DFT results

Y$_2$TiLi$_6$ [P6/mmm, No. 191] / MACE-MPA-0 (machine-learned potential) / lowest zone-center optical phonon frequency (negative if imaginary) 14.16 cm^-1
CuHgF$_5$ [C2/m, No. 12] / SevenNet-0 (machine-learned potential) / ΔH$_f$ -1.33 eV atom⁻¹
Mn$_4$AlC$_2$As [P$\bar{6}$m2, No. 187], spin polarisation off / r²SCAN+rVV10 / electronic DOS in a window of about ±0.2 eV centered on the Fermi energy 0.866 states/eV per atom / E − E$_{FM}$ (FM-initialized reference) 550.0 meV per Mn atom
Mg$_2$Cd$_2$S$_3$Se [R3m, No. 160], same cell size and shape as Mg$_2$Zn$_2$S$_3$Se / r2SCAN meta-GGA / average nearest-neighbour interatomic distance 2.389 Å / average distance from the Cd site to its 4 nearest neighbors 2.454 Å
Ti$_2$ZrRuN$_4$ [P$\bar{6}$m2, No. 187] / LAK / electronic DOS in a window of about ±0.2 eV centered on the Fermi energy 0.767 states/eV per atom
FeBi$_6$O$_{12}$ [R$\bar{3}$, No. 148] / HSE06 hybrid DFT / total magnetic moment per atom 0.21 μB per atom
α-tetrathiafulvalene (C$_6$H$_4$S$_4$) [P2$_1$/c, No. 14] / r²SCAN+rVV10 / volume 13.5 A^3/atom [experiment: volume 14.38 Å³/atom (290 K, diffraction)]
GaBiSe2 [C2/c] / BEEF-vdW / electronic DOS in a window of about ±0.4 eV centered on the Fermi energy 0.160 states/eV per atom
In$_2$GeTe$_4$ [I$\bar{4}$m2, No. 119], same cell size and shape as Bi$_2$GeTe$_4$ / r2SCAN meta-GGA / average nearest-neighbour interatomic distance 2.999 Å / average distance from the In site to its 6 nearest neighbors 3.068 Å
Fe3C [P6322], -2.25% biaxial strain in the (0001) plane / GGA-PBEsol / electronic DOS in a window of about ±0.2 eV centered on the Fermi energy 0.844 states/eV per atom / spin polarization near the Fermi level -31.75 % / largest local magnetic moment (spin contribution) 1.762 Bohr magnetons / magnetocrystalline anisotropy per atom (positive favours an easy axis over an easy plane) 0.047 meV per atom / K$_{MCA}$ (> 0 for an easy axis) 0.805 MJ/m³ / local orbital moment on the most magnetic species 0.041 Bohr magnetons [experiment: unstrained Fe3C (cementite, Pnma): magnetic anisotropy constant 0.334 MJ/m³ (single crystal, 5 K, magnetocrystalline anisotropy energy, easy axis c, hard axis a)]
C14H8S2 [P21/c], at 2 GPa / MGGAC / electron effective mass m* 1.79 m_0
YPdGa [P$\bar{6}$2m, No. 189], (0001) in-plane biaxial strain of -2.4% / GGA-PBEsol / volume 18.9 A^3/atom
CF$_4$ phase II, under 0.5 GPa pressure / r²SCAN-L / computed energy gap 9.84 eV
Ga2CrTeO8 [Cmmm, No. 65], under biaxial strain of +2.4% in the (001) plane / TM (remark: doubtful: the cell isn't fully relaxed) / total magnetic moment per atom 0.17 μB per atom
LuAlB2O6 [R-3] / HSE06 hybrid DFT / ΔH$_f$ -3.06 eV atom⁻¹
Sn$_3$Pb$_5$O$_8$ [Cm, No. 8] / HSE06 hybrid DFT / density ρ 7.896 g cm⁻³ / average nearest-neighbour interatomic distance 2.179 Å / unit-cell edge length a 11.40 Å / b 9.147 Å / cell parameter along the c axis 8.129 Å / β angle of the conventional unit cell 131.1 deg
Na4CdAs2 [R-3m], +1.2% biaxial strain in the (0001) plane / r2SCAN meta-GGA / computed E$_g$^dir 1.016 eV
Sn2GeSe3 [C2/m], C2/m order / MS1 (remark: doubtful: it includes the strain energy of another functional's geometry) / ΔH$_f$ -0.27 eV atom⁻¹
KAsHf2O6 [Amm2] / r2SCAN meta-GGA / computed energy gap 3.79 eV
ScNi$_2$TaO$_6$ [R3, No. 146] / AM05 (remark: doubtful) / electron effective mass m* 3.54 m_0
Ba$_2$AuCuAs$_2$ [P$\bar{6}$m2, No. 187], under 6 GPa pressure / r2SCAN meta-GGA / unit-cell edge length a 4.377 Å / cell parameter along the c axis 8.765 Å / density ρ 7.823 g cm⁻³ / average nearest-neighbour interatomic distance 2.793 Å
Ge2TeS3 [C2] / r2SCAN meta-GGA / volume 27.5 A^3/atom
full-Heusler MnCo$_2$Al / HSE06 hybrid DFT / total magnetic moment per atom 1.82 μB per atom [experiment: net moment 1 μB/atom (at 4.2 K, by magnetometry, on a polycrystal)]
MnCr6Al5 [Cmmm] / MACE-MPA-0 (machine-learned potential) (remark: without LO-TO splitting) / ω$_{max}$(Γ) 344 cm^-1
HfGeSe$_4$ [I4$_1$/a, No. 88] / SevenNet-l3i5 (machine-learned potential) / lowest zone-center optical phonon frequency (negative if imaginary) 41.25 cm^-1
Ta$_5$Mn$_3$ [P4/mmm, No. 123] / vdW-DF-C09 (remark: doubtful: it includes the strain energy of another functional's geometry) / ΔH$_f$ -0.20 eV atom⁻¹
SiTe$_2$ [Pa$\bar{3}$, No. 205] / r2SCAN meta-GGA / volume 26.1 A^3/atom
AsTe2 [R-3m] / optB86b-vdW / electronic DOS in a window of about ±0.2 eV centered on the Fermi energy 0.786 states/eV per atom
BaSrSc$_4$O$_8$ [P$\bar{3}$1m, No. 162] / GGA-PBEsol / ΔH$_f$ -3.27 eV atom⁻¹
Ca2PtPdPb4 [Amm2] / GGA-PBEsol / ΔH$_f$ -0.52 eV atom⁻¹
MgZn$_2$O$_3$ [P3m1, No. 156], uniaxial strain ε = +1.2% along [11$\bar{2}$0] / GGA-PBEsol / volume 11.9 A^3/atom
LiRu$_3$C [Pm$\bar{3}$m, No. 221] / MS-PBEl / electronic DOS in a window of about ±0.2 eV centered on the Fermi energy 1.261 states/eV per atom